Calculated properties

DFT (PBEsol) run on Si3GeSn2 in Imm2 finished: B0 = 67 GPa
SevenNet-l3i5 (machine-learned potential) run on ordered In0.75Ga0.25Te in I-42m finished: volume per atom = 32.6 Å³ per atom
PBE0@PBE run on In4AlGa3Se4Te4, 2D sheet (remark: doubtful) finished: ionization energy = 5.79 eV
DFT (PBEsol) run on ZrMoN2 in P3m1, Ti substituting for Zr, 1 in 9 finished: electronic density of states near the Fermi level (within about 0.4 eV) = 0.523 states/eV per atom
DFT (PBE) run on ordered Sn0.25Si0.25Ge0.5 in R3m, (11-20) slab, H-terminated 8.3 Å slab finished: surface formation energy with respect to the bulk and H2 molecules = 0.236 J m-2
DFT (PBE) run on Ta2O5 in Cmmm, (010) slab, film thickness 6.5 Å finished: computed smallest valence-to-conduction band gap at the same k-point = 3.115 eV [expt.: bulk Ta2O5 (Amm2): band gap 4.0 eV (powder, diffuse reflectance)]
SevenNet-0 (machine-learned potential) run on Nb2GaC in P6_3/mmc, H_i[0] center, 32 atoms per supercell, pure elements as reference finished: defect formation energy = 0.56 eV
DFT (LDA) run on K2NiF4-type Ba2PbO4, (001) slab, film thickness 13.3 Å finished: E_vac − E_CBM = 2.26 eV
DFT (PBE) run on B2 NiAl finished: electronic density of states near the Fermi level (within about 0.2 eV) = 0.425 states/eV per atom, Fermi-surface average of vF = 7.260 10⁵ m/s
MACE-MPA-0 (machine-learned potential) run on MnGa4 in Im-3m, C_i[0] center, gallium-rich, 30 atoms/cell finished: defect formation energy = 2.53 eV
PW91 run on MnPdTe2 in P-3m1, (11-20) surface, 4.1 Å film finished: net spin moment = 0.79 μB per atom
DFT (PBEsol) run on Mn in Fm-3m, (110) surface, 12.4 Å film (remark: doubtful: it includes the strain energy of another functional's geometry) finished: surface formation energy = 3.42 J m-2
PET-MAD-S 1.6+D3(BJ) (machine-learned potential) run on AgBiI4 in Imma finished: formation energy = -0.67 eV per atom
DFT (PBE) run on TiPtSiGe in Pmn21, (100) surface, 3.7 Å film finished: surface formation energy = 1.25 J m-2
DFT (LDA) run on InGaAl2Sb4 in Cm, (010) slab, film thickness 6.6 Å finished: E_vac − E_CBM = 4.81 eV
DFT (PBE) run on IrCoGeSi in P2_1, (001) slab, film thickness 4.8 Å finished: average nearest-neighbor distance ⟨dNN⟩ = 2.320 Å, height difference between the highest and lowest nuclei in the film = 3.894 Å, closest atom–atom distance = 2.230 Å
DFT (PBEsol) run on ordered In0.5Al0.5Bi in Amm2, (010) slab, film thickness 6.0 Å (remark: doubtful) finished: electronic density of states near the Fermi level (within about 0.2 eV) = 0.459 states/eV per atom
DFT (r2SCAN) run on Sn2CGe in P-4m2 finished: electronic density of states near the Fermi level (within about 0.4 eV) = 0.123 states/eV per atom
DFT (r2SCAN) run on InAlB4N6 in Cm (remark: doubtful: it includes the strain energy of another functional's geometry) finished: alloy formation enthalpy from the Cm parent compounds InAl5N6 and InB5N6 = 173.4 meV atom⁻¹
PET-OMat-S (machine-learned potential) run on AgCuAs2S2 in Pmn2_1 finished: Hill shear modulus = 17.61 GPa, VRH-averaged elastic modulus E = 47.82 GPa, VRH Poisson's ratio = 0.357, polycrystalline longitudinal sound velocity = 4.026 km/s, S-wave velocity of the polycrystalline material = 1.896 km/s, ΘD (elastic) = 227.5 K
TPSS run on vacancy-ordered double perovskite Cs2PtBr6, In_Pt center, 1/4 substitution (remark: doubtful) finished: total magnetic moment per cell = 0.001 μB, largest local magnetic moment (spin contribution) = 0.000 μB
DFT (PBEsol) run on zinc-blende InP in F-43m, (110) slab, film thickness 4.2 Å finished: average nearest-neighbor distance ⟨dNN⟩ = 2.481 Å, height difference between the highest and lowest nuclei in the film = 2.560 Å, closest atom–atom distance = 2.481 Å
rev-vdW-DF2 run on WCrS2Se2 in P3m1, As_S center (next to 3 Cr), 1/8 substitution finished: substitutional energy = 1.47 eV
DFT (PBE) run on FeCoSi4 in R-3m, Zn_Fe center, 1/4 substitution (remark: doubtful) finished: substitutional energy = 1.47 eV
DFT (PBEsol) run on Sn2ZrPtS8, 2D sheet finished: ionization energy = 6.46 eV
DFT (PBE) run on TiNbCN in R3m, (11-20) slab, film thickness 4.6 Å finished: electronic density of states near the Fermi level (within about 0.2 eV) = 0.461 states/eV per atom
SCAN run on YLuAl2O6 in R32 finished: formation energy = -3.72 eV per atom
PBE+D3(BJ) run on TaSe2 in P6_3/mmc, Te_Se center, 1/16 substitution finished: lattice constant a = 3.438 Å, lattice parameter c = 12.76 Å, average distance from the dopant site to its 3 nearest neighbors = 2.791 Å, change in cell volume per atom = 1.454 %
DFT (PBEsol) run on ordered Cd0.5Zn0.5O in P3m1, Al_Zn center, -2.4% biaxial strain in the (0001) plane (indexed on the ordered cell), 1 in 9 finished: lattice constant a = 3.292 Å, lattice parameter c = 5.758 Å, average distance from the dopant site to its 4 nearest neighbors = 1.808 Å, change in cell volume per atom = -0.025 %
DFT (PBEsol) run on TiO2(B) in C2/m, (110) slab, film thickness 3.6 Å finished: average nearest-neighbor distance ⟨dNN⟩ = 1.815 Å, height difference between the highest and lowest nuclei in the film = 2.943 Å, closest atom–atom distance = 1.782 Å
DFT (PBEsol) run on HfNbC2 in P4/mmm, B_i[0] center, 32 atoms per supercell, pure elements as reference (remark: doubtful) finished: defect formation energy = 2.46 eV
DFT (r2SCAN) run on ordered Sn0.2Si0.8C in Cm, V_C[0] center (site 4 of 5), 30 atoms per supercell, pure elements as reference (remark: doubtful: it includes the strain energy of another functional's geometry) finished: defect formation energy = 4.97 eV